Calculations on LiAlCo4Se8 in F-43m with SevenNet-l3i5 (machine-learned potential) yield a mean atomic volume of 18.8 Å^3/atom.

Calculations on rock-salt zinc oxide in Fm-3m with DFT (PBEsol) yield a computed min. direct gap of 2.320 eV. When ZnO (wurtzite, P63mc) is measured, the band gap is 3.2 eV.

With DFT (r2SCAN), we obtain for Pb<sub>3</sub>CdTe<sub>4</sub> in Imma (-1.6% biaxial strain in the (100) plane) a lattice parameter along the a axis of 6.499 Å, a unit cell dimension b of 6.388 Å, a length of lattice vector c of 24.96 Å, a mass density of 7.975 g/cc, a mean nearest-neighbor separation of 3.053 Å and a minimum first-shell distance around Pb of 3.103 Å.

Calculations on a sheet of HfTiSe2Te2 with DFT (PBE) yield a density of electronic states g(E) within roughly 0.2 eV on either side of the Fermi level of 0.306 states/eV per atom.

With DFT (PBE), we obtain for ZrTiSe<sub>4</sub> in P-3m1 a density of electronic states g(E) within roughly 0.4 eV on either side of the Fermi level of 0.265 states/eV per atom.

Calculations on WC-type hafnium nitride with SevenNet-0 (machine-learned potential) yield a Hill-averaged shear modulus G<sub>H</sub> of 106.3 GPa, an aggregate Young's modulus Y (VRH) of 279.3 GPa, a ΔE relative to the B1 phase of 292.4 meV per atom, a VRH Poisson's ratio of 0.313, a longitudinal sound velocity v<sub>l</sub> (polycrystalline) of 5.416 km s⁻¹ and a polycrystalline shear wave velocity of 2.824 km s⁻¹. Experimentally, HfN (Fm-3m) has a shear modulus of 141 GPa (isotropic average) and a Poisson's ratio of 0.28 (sound velocity). Experimentally, HfN (rock salt, Fm-3m) has a Young's modulus of 411 GPa.

Calculations on ScBi<sub>2</sub>AlO<sub>6</sub> in R3 with DFT (PBEsol) (remark: doubtful) yield a direction-averaged hole mass m<sub>h</sub> (harmonic mean) of 1.882 m₀.

Calculations on Be3MgO4 in I-42m (-1% biaxial strain in the (100) plane) with PBE+D3(BJ) yield a strain energy per atom of 1.382 meV per atom and a direction-averaged in-plane stress σ<sub>ip</sub> (positive for tension) of -2.829 GPa.

Calculations on bismuth oxyselenide in I4/mmm (+0.8% biaxial strain in the (001) plane) with MACE-MPA-0 (machine-learned potential) yield a strain energy per atom of 1.381 meV per atom and a direction-averaged in-plane stress σ<sub>ip</sub> (positive for tension) of 1.442 GPa.

Calculations on Cu<sub>2</sub>SnGeO<sub>6</sub> in R3 with DFT (PBEsol) yield a heat of formation of -1.16 eV atom⁻¹.

With SevenNet-l3i5 (machine-learned potential), we obtain for CaCu<sub>2</sub>Si<sub>2</sub> in I4/mmm a wavenumber of the lowest-lying optical phonon at the Brillouin zone centre (negative if imaginary) of 92.80 1/cm.

With PBE+D3(BJ), we obtain for BiSbTe<sub>3</sub> in R3m a mean atomic volume of 32.5 Å^3/atom.

Calculations on Ti<sub>3</sub>C<sub>2</sub>Ta in P6<sub>3</sub>/mmc with DFT (LDA) (remark: doubtful: it includes the strain energy of another functional's geometry) yield a heat of formation of -0.62 eV atom⁻¹.

Calculations on Rb2CsScF6 in I4/m with DFT (PBEsol) yield an electron effective mass of 0.51 m₀.

With DFT (PBEsol), we obtain for TaNbO<sub>4</sub> in Pmmm (+1.2% uniaxial strain along [010]) (remark: doubtful) a strain energy per atom of 2.228 meV per atom.

Calculations on NaCl-type tin selenide with PET-OMat-S (machine-learned potential) yield a mean atomic volume of 27.8 Å^3/atom. Experiment gives it a volume of 27.27 Å³/atom (diffraction).

With PET-OMat-S+D3(BJ) (machine-learned potential), we obtain for ScAl5N6 in C2/m a mean atomic volume of 8.7 Å^3/atom.

Calculations on CdMg2ZnS3Se in Cm with GLLB-SC yield a computed energy gap of 3.76 eV.

With DFT (PBE), we obtain for GaAlN<sub>2</sub> in P3m1 (+4.5% biaxial strain in the (0001) plane) (remark: doubtful: it includes the strain energy of another functional's geometry) a strain energy per atom of 30.50 meV per atom.

With hybrid DFT (HSE06), we obtain for CdMn<sub>2</sub>ZnS<sub>4</sub> in Pm (remark: not the ground state) a computed energy gap of 2.04 eV.

Calculations on 1T-chromium disulfide with rVV10 yield a mean atomic volume of 17.7 Å^3/atom.

Calculations on T′-Eu<sub>2</sub>CuO<sub>4</sub> with DFT (PBE) yield a mass density of 7.723 g/cc, a mean nearest-neighbor separation of 2.163 Å, a lattice parameter along the a axis of 3.922 Å, a length of lattice vector c of 12.06 Å and an avg. NN distance at the Eu site (4 neighbors) of 2.314 Å. In experiments on Eu2CuO4 (I4/mmm), a = 3.903, c = 11.904 Å (T', ceramic, sintered 1100 C, argon annealed 885 C).

With HSE06@PBE, we obtain for an ultrathin sheet of CdPSe<sub>3</sub> (+4% biaxial strain in its plane) an ionization energy of 6.31 eV.

Calculations on Nb<sub>2</sub>CGe MAX phase in P6<sub>3</sub>/mmc with WC yield a density of electronic states g(E) within roughly 0.2 eV on either side of the Fermi level of 0.364 states/eV per atom.

With DFT (PBEsol), we obtain for Nb<sub>4</sub>AsP<sub>3</sub> in C2 (+1% uniaxial strain along [010]) a mean atomic volume of 16.0 Å^3/atom.

Calculations on PdCoOS in R3m (+2.4% uniaxial strain along [0001], other dimensions held) with PET-OMat-S (machine-learned potential) yield a strain energy per atom of 9.518 meV per atom and a uniaxial tensile stress (negative in compression) of 9.298 GPa.

With PET-OMat-S (machine-learned potential), we obtain for Pt2Cu3Al5 in P4/mmm (+0.75% biaxial strain in the (001) plane) a mean atomic volume of 14.1 Å^3/atom.

With SCAN, we obtain for Ga7P4Sb3 in Cm (Cm order with 52% unlike pairs) a computed min. direct gap of 0.322 eV.

With PBE0@PBE, we obtain for γ-GaSe in R3m (+1% biaxial strain in the (0001) plane) (remark: doubtful: the step to a band edge, which was taken from another method's bands, may not hold here) a computed energy gap of 1.59 eV. As measured, unstrained GaSe (R3m) has a band gap of 2.0 eV.

Calculations on WTa<sub>5</sub>N<sub>6</sub> in C2/m with MACE-MPA-0 (machine-learned potential) yield a bulk modulus K of 400 GPa.

Calculations on SrLa<sub>2</sub>SnO<sub>6</sub> in R32 with MACE-MPA-0 (machine-learned potential) yield a wavenumber of the lowest-lying optical phonon at the Brillouin zone centre (negative if imaginary) of -117.9 1/cm.

Calculations on Ti<sub>2</sub>NbN<sub>3</sub> in P-3m1 (-1.5% biaxial strain in the (0001) plane) with DFT (PBE) yield a strain perpendicular to the (0001) plane of 1.394 %.